Simulation summary

SnGe3 in I-42d; GFN1-xTB (tight binding); ΔE relative to the P4̄m2 configuration: -21.07 meV atom⁻¹
L10 NiCo; vdW-DF-cx; DOS within ~0.2 eV of EF: 1.122 states/eV per atom; mean magnitude of the group velocity on the Fermi surface: 3.351 10⁵ m/s; spin polarisation near the Fermi level: -73.09 %; largest atomic spin magnetic moment: 1.608 Bohr magnetons [measured: NiCo (Fm-3m): ordered moment 1.8 μB (for Co, neutron diffraction)]
oP10-iron tetraboride, -1.6% biaxial strain in the (100) plane; DFT (PBEsol); DOS within ~0.2 eV of EF: 0.334 states/eV per atom; E_strained − E_unstrained: 7.604 meV atom⁻¹; average in-plane normal stress (+ tensile, − compressive): -10.68 GPa
AlNO₄ in P3₁21; SevenNet-0 (machine-learned potential); lowest zone-center optical phonon frequency (negative if imaginary): 86.39 cm⁻¹
Ga₂In₂SbP₃ in Cmm2, +5.4% shear strain between [100] and [010]; DFT (PBE); mean nearest-neighbor separation: 2.502 Å; shortest center-to-vertex distance in the P coordination polyhedron: 2.438 Å; first-shell P bond distance (max.): 2.607 Å
CoInK₂F₆ in Fm3̄m; PET-OMat-S (machine-learned potential); bulk modulus B0: 57 GPa
WMoN2 in Imm2, +1.6% biaxial strain in the (010) plane; AM05; DOS within ~0.2 eV of EF: 0.425 states/eV per atom
Mn₄Mg₂S₅Se in P3m1; revPBE; hole conductivity effective mass (directional harmonic mean): 0.582 m_e; largest atomic spin magnetic moment: 4.227 Bohr magnetons
rhenium ditelluride in P3̄m1; MACE-MPA-0 (machine-learned potential) (remark: doubtful: it includes the strain energy of another functional's geometry); total-energy difference E − E_R3m: 56.39 meV atom⁻¹
hexagonal perovskite rubidium nickel chloride, -3% biaxial strain in the (0001) plane; PET-OMat-S (machine-learned potential); mean atomic volume: 24.4 Å³/atom [measured: unstrained RbNiCl3 (P63/mmc): volume 24.74 Å³/atom (diffraction)]
marcasite-type ruthenium diantimonide in Pnnm, +0.75% biaxial strain in the (100) plane; DFT (PBEsol); first-shell Ru bond distance (max.): 2.651 Å; strain component in the direction normal to (100): -0.534 %
MoZrO₆ in Pmm2, -1% biaxial strain in the (100) plane; DFT (PBEsol); DOS within ~0.2 eV of EF: 0.959 states/eV per atom; E_strained − E_unstrained: 2.885 meV atom⁻¹; average in-plane normal stress (+ tensile, − compressive): -2.670 GPa
Al₂BiLuO₆ in P4/mmm; rSCAN; theoretical bandgap: 3.41 eV
Ni₂FeMn in Imm2, +1% biaxial strain in the (100) plane, other dimensions held; DFT (PBEsol); total magnetic moment per atom: 0.00 μB per atom
β-Si3N4 in P63/m, -2.4% biaxial strain in the (0001) plane; GFN1-xTB (tight binding); mean atomic volume: 11.0 Å³/atom [measured: unstrained Si3N4 (P63/m): volume 10.39 Å³/atom (150 K, diffraction)]
MoNbSSe₃ in P3m1; DFT-LDA; mean atomic volume: 19.6 Å³/atom
InAlAsSb in Pmm2, +1.5% biaxial strain in the (100) plane; DFT (PBE); a: 4.313 Å; b-axis lattice constant: 4.467 Å; length of lattice vector c: 6.285 Å; D_calc: 4.641 g/cm3; mean nearest-neighbor separation: 2.634 Å; shortest center-to-vertex distance in the Sb coordination polyhedron: 2.708 Å
BiSbSe₂Te in R3m, +2.4% biaxial strain in the (0001) plane; PBE+D3(BJ); a: 4.272 Å; length of lattice vector c: 27.98 Å; D_calc: 6.944 g/cm3; mean nearest-neighbor separation: 2.928 Å; shortest center-to-vertex distance in the Sb coordination polyhedron: 2.847 Å; first-shell Sb bond distance (max.): 3.160 Å [measured: unstrained BiSbSe2Te (R3m): a = 4.16, c = 29.41 Å (powder XRD of crushed crystals)]
Sn₃Ge₇ in R3m; GFN1-xTB (tight binding); lowest zone-center optical phonon frequency (negative if imaginary): 27.86 cm⁻¹
Sn₂ZrPb₃O₉ in Pmm2, +0.5% biaxial strain in the (001) plane; DFT (r2SCAN); E_strained − E_unstrained: 0.573 meV atom⁻¹; average in-plane normal stress (+ tensile, − compressive): 1.308 GPa
WN in P63/mmc; DFT (PBEsol) (remark: doubtful: it includes the strain energy of another functional's geometry); E_form: -0.40 eV atom⁻¹ [measured: WN (phase not stated): formation enthalpy -24 kJ/mol, or -0.124 eV/atom]
Sn₂ZnCdO₆ in R3; PBE+D3(BJ); hole conductivity effective mass (directional harmonic mean): 2.671 m_e
Mo₄W in Fmmm; EAM (force field); mean atomic volume: 15.7 Å³/atom
scandium niobate in P4̄m2, at 4 GPa; DFT-LDA; theoretical bandgap: 1.85 eV [measured: ScNbO4 (monoclinic wolframite-type, P2/c) at ambient pressure: band gap 4.8 eV (powder, UV-vis diffuse reflectance)]